Computed values

When the (11-20) surface of WC-type tungsten mononitride (8.6 Å film) is calculated with PBE, the E_vac − E_F is 4.5 eV. As measured, WN (phase not stated) has a work function of 5 eV.

We ran PBE on the (1 0 1) surface of ditantalum silicide (space group I4/mcm, No. 140) (3.9 Å film) and found that its E_vac − E_F is 4.2 eV.

When a 2D slab of Mn2PAsS6 (space group Cm, No. 8) (1 layer) is calculated with r2SCAN (remark: doubtful), the E_vac − E_F is 4.8 eV.

We ran r2SCAN on the (0001) surface of Nb2WMo2 (space group R-3m, No. 166) (9.2 Å film) and found that its E_vac − E_F is 3.9 eV.

We ran PBE on a (11-20) film of AlAs (about 9 Å thick, with Sb for the outermost As) and found that its E_vac − E_F is 4.8 eV.

We ran r2SCAN+rVV10 on the (10-10) surface of iron palladium (space group P6_3/mmc, No. 194) (7.0 Å film) and found that its E_vac − E_F is 4.9 eV.

We ran PBE on the (11-20) surface of LaRu3SiSb (space group P-6m2, No. 187) (5.7 Å film) and found that its E_vac − E_F is 4.0 eV.

When a (111) film of LiZn (about 14 Å thick, with Cu for the outermost Li) is calculated with PBE, the E_vac − E_F is 4.3 eV.

We ran r2SCAN on the (1 1 0) surface of Ni3Sn4 (space group C2/m, No. 12) (7.7 Å film) and found that its E_vac − E_F is 4.6 eV.

We ran PBE on a (111) thin film of AuIn2 (about 11 Å thick, with Sn for the outermost In) and found that its E_vac − E_F is 4.1 eV.

We ran PW91 on a (010) thin film of PtZnGa8 (about 12 Å thick (on the ordered crystal's own axes)) and found that its E_vac − E_F is 4.1 eV.

We ran PBE on the (1 0 0) surface of D022-TiGa3 (3.7 Å film) and found that its E_vac − E_F is 3.8 eV.

We ran PBEsol on the (1 1 0) surface of B2 nickel monoaluminide (space group Pm-3m, No. 221) (6.1 Å film) and found that its E_vac − E_F is 4.8 eV. In the lab, it shows a work function of 4.81 eV (CsCl structure (B2), (110) face, photoemission low-energy cutoff).

When the (0 1 0) surface of TiGeSi (space group Fdd2, No. 43) (8.6 Å film) is calculated with PBEsol, the E_vac − E_F is 4.0 eV.

We ran r2SCAN on a (001) thin film of WMo (about 9 Å thick ({110} on the underlying cubic axes), with Ta for the outermost Mo) and found that its E_vac − E_F is 4.8 eV.

We ran LDA on the (10-10) surface of NbSiC2 (space group P6_3mc, No. 186) (11.0 Å film) and found that its E_vac − E_F is 4.4 eV.

We ran WC on the (1 0 1) surface of CuAl2-type iron distannide (10.2 Å film) (remark: not the ground state) and found that its E_vac − E_F is 4.2 eV.

When the (111) surface of CoAl3 (space group Pm-3m) (10.9 Å film) is calculated with PBE, the E_vac − E_F is 4.3 eV.

When the (10-10) surface of Zr2InC MAX phase (5.8 Å film) is calculated with PBEsol, the E_vac − E_F is 4.1 eV.

We ran PBE on a (10-10) film of SnCu (about 11 Å thick) and found that its E_vac − E_F is 4.3 eV.

We ran revPBE+D3(BJ) on a (010) thin film of Ga3Sn (about 8 Å thick (on the ordered crystal's own axes)) and found that its E_vac − E_F is 4.1 eV.

We ran r2SCAN on the (0 1 0) surface of Mo2GeSi3 (space group Amm2, No. 38) (9.1 Å film) and found that its E_vac − E_F is 4.2 eV.

When the (1 0 0) surface of Ni2GeSi (space group Pmn2_1, No. 31) (6.7 Å film) is calculated with PBEsol, the E_vac − E_F is 4.7 eV.

When a (110) film of TaAl (about 12 Å thick ({100} on the underlying cubic axes)) is calculated with PBEsol, the E_vac − E_F is 4.2 eV.